| Crystal | Symmetry | System | Functional | Result | experiment |
|---|---|---|---|---|---|
| RhTaO4 | Pnc2 | - | r2SCAN | computed energy gap 1.2 eV | - |
| Ca5Bi3 | P6_3/mcm, hexagonal | - | r2SCAN+rVV10 | largest atom-resolved magnetic moment 0.07 μB; saturation magnetic polarisation Js 0.04 T; magnitude of the spin polarization at the Fermi level 19 % | - |
| CePmN2 | Fd-3m, cubic | - | r2SCAN | shear modulus of elasticity 93 GPa; Young's modulus 226 GPa | - |
| LiCaPO4 | I-4 | (110) surface | r2SCAN | γ_surf 0.8 J/m^2 | - |
| Mo3B2S9 | P-62m | (10-12) surface | r2SCAN+rVV10 | γ_surf 1.2 J/m^2 | - |
| U3Cu3Sn4 | I-43d, cubic | - | r2SCAN | cell volume per atom 22 Å³ per atom | - |
| W5N8 | P6_3/mmc, hexagonal | - | r2SCAN | net spin moment 0.0 μB per atom | - |
| trivanadium pentoxide | P-1, triclinic | - | r2SCAN+U | largest atom-resolved magnetic moment 1.53 μB; saturation magnetic polarisation Js 0.71 T; FM stabilisation energy against the most favourable competing order 10 meV per magnetic atom | V3O5 (P2/c): ordered moment = 0.67 μB (for V, 1.5 K, neutron powder diffraction) |
| TaCoSi | Pnma, orthorhombic | dilute Cu solute | r2SCAN | solution energy of Cu 0.19 eV; copper solution energy E_sol at saturation 0.35 eV; ΔV per Cu atom 2.1 Å³; excess of the dissolution enthalpy at saturation over its element-referenced value 0.16 eV | - |
| B4As3P | I-42m, tetragonal | (103) facet | r2SCAN | γ_surf 1.9 J/m^2 | - |
| TiCoPtGa | F-43m, cubic | neutral Ga vacancy defect, Ga-rich | r2SCAN | E_form 2.5 eV | - |
| Sc6Hf4C8Bi | P2/m | - | r2SCAN | cell volume per atom 15 Å³ per atom | - |